DFT results

| crystal | space group | case | experiment | theory | remark | result |
|---|---|---|---|---|---|---|
| Al7Ga2P3As6 | Cm | -1.5% uniaxial strain along [100] | - | PET-OMAD-S (machine-learned potential) | - | volume 21.8 A^3/atom |
| HfZrN | Pm | +0.75% biaxial strain in the (001) plane | - | DFT-r2SCAN | - | maximum first-shell Hf–neighbour separation r_max 2.257 Å; ε_⊥ (normal to the (001) plane) -2.164 % |
| Pb2GeS3 | P3m1 | fixed Pb2GeSe3 cell | - | DFT-PBEsol | - | electron effective mass m* 0.26 mₑ |
| WTi2VS8 | Cmm2 | +1.2% biaxial strain in the (001) plane | - | DFT-r2SCAN | - | density of states N(E) averaged over approximately E_F ± 0.4 eV 0.594 states/eV per atom; strain energy 3.104 meV per atom; avg. in-plane stress (+ = tension) 2.243 GPa |
| MgW | Cmmm | - | - | DFT-PBEsol | - | maximum first-shell Mg–neighbour separation r_max 3.355 Å |
| greenockite (cadmium monosulfide) | - | ε_biax = -1.2% in the (11-20) plane | CdS (F-43m): highest zone-centre phonon = 246 cm⁻¹ (film, 4.1 nm, 100 K, in situ resonant Raman) | DFT-PBEsol | without LO-TO splitting | highest optical phonon frequency at Γ 300 1/cm |
| MoCdLa2O6 | R-3 | under biaxial strain of -3% in the (0001) plane, other dimensions fixed | - | DFT-PBEsol | - | density of states N(E) averaged over approximately E_F ± 0.2 eV 0.401 states/eV per atom; spin polarization P close to the Fermi level 99.99 %; largest atomic spin magnetic moment 0.911 μB; avg. in-plane stress (+ = tension) -12.88 GPa |
| Ru6LaLuSi4 | P6/mmm | ε_biax = -2% in the (0001) plane | - | PET-OMAD-S (machine-learned potential) | - | strain energy 8.472 meV per atom; avg. in-plane stress (+ = tension) -4.540 GPa |
| Sb3Al3PAs5 | P3m1 | - | - | DFT-PBE | - | volume 28.9 A^3/atom |
| ZnCd5S5Se | P3m1 | - | - | Stillinger-Weber (force field) | without LO-TO splitting | highest optical phonon frequency at Γ 417 1/cm |
| Hf3SnGe4 | P-43m | - | - | DFT-r2SCAN | - | volume 28.6 A^3/atom |
| In3Mg | Pm-3m | - | - | DFT-PBEsol | - | density of states N(E) averaged over approximately E_F ± 0.2 eV 0.390 states/eV per atom; average electron speed at the Fermi level 12.69 10⁵ m/s |
| TiLaO2Se | P4/mmm | - | - | DFT-PBE | - | density of states N(E) averaged over approximately E_F ± 0.2 eV 0.396 states/eV per atom |
| Al3TaLaSr3O12 | Amm2 | - | - | vdW-DF-C09 | - | heat of formation -3.46 eV/atom |
| Sn2Au3Pd3 | Amm2 | - | - | DFT-PBEsol | doubtful | c-axis length 9.827 Å |
| ordered Ge0.5Si2.5N4 | I-4 | - | - | HSE06@PBE | - | calculated direct band gap 5.510 eV |
| Ag3AsSe3 | R3c | - | - | DFT-PBE | doubtful | electron effective mass m* 0.39 mₑ |
| AgGa2 | P4/mmm | - | - | DFT-PBE | - | heat of formation -0.01 eV/atom |
| LiMgN | Pnma | - | - | DFT-PBEsol | without LO-TO splitting | highest optical phonon frequency at Γ 610 1/cm |
| SnHfS4 | P3m1 | +2.25% shear, axes [1-100] and [11-20] | - | r²SCAN+D3(BJ) | - | strain energy 2.040 meV per atom; τ 1.266 GPa |
| ZrTaSi2 | Pmmn | - | - | DFT (LDA) | - | density of states N(E) averaged over approximately E_F ± 0.2 eV 0.429 states/eV per atom |
| rock-salt sodium hydride | - | - | - | SCAN | - | calculated band gap 4.37 eV |
| ZnAgZrC2 | I-4m2 | - | - | DFT-PBEsol | without LO-TO splitting | highest optical phonon frequency at Γ 650 1/cm |
| ordered Sn0.5Ge0.25Si0.25O2 | Cmm2 | - | - | MACE-MPA-0 (machine-learned potential) | - | isotropic shear modulus μ (Hill approximation) 115.8 GPa; VRH Young's modulus 291.1 GPa |
| VNb3Ti2N6 | P3m1 | ε_biax = +2% in the (0001) plane | - | DFT-PBEsol | - | volume 9.9 A^3/atom |
| SnCr3Ba4O12 | C2/m | - | - | DFT-r2SCAN | - | magnetic moment 0.09 μB/atom |
| NiAs-type AlAs | P63/mmc | - | AlAs (F-43m): shear modulus = 42.4 GPa, Young's modulus = 116 GPa, Poisson's ratio = 0.27 | PBE+D3(BJ) | - | density of states N(E) averaged over approximately E_F ± 0.2 eV 0.195 states/eV per atom; average electron speed at the Fermi level 6.744 10⁵ m/s; isotropic shear modulus μ (Hill approximation) 40.21 GPa; VRH Young's modulus 105.1 GPa; energy relative to the Pa-3 phase 42.32 meV per atom; Hill-averaged Poisson ratio 0.307 |
| NbTaN | P4/nmm | +1.6% strain along [110], no Poisson relaxation | - | DFT-PBE | - | density of states N(E) averaged over approximately E_F ± 0.2 eV 0.532 states/eV per atom |
| Sn2SbBr | Amm2 | at 1.5 GPa | - | rVV10 | - | calculated band gap 0.00 eV |
| TaBi2SbO8 | Cm | - | - | DFT-PBEsol | - | heat of formation -1.83 eV/atom |
| Fe3InO6 | R3 | ε_biax = -1.5% in the (0001) plane | - | PET-OMat-S (machine-learned potential) | - | strain energy 5.302 meV per atom; avg. in-plane stress (+ = tension) -5.230 GPa |
| ThNi2P2 | P4/nmm | +2.25% biaxial strain in the (100) plane, other dimensions held | - | DFT-PBEsol | - | density of states N(E) averaged over approximately E_F ± 0.2 eV 0.469 states/eV per atom; strain energy 17.47 meV per atom; avg. in-plane stress (+ = tension) 7.938 GPa |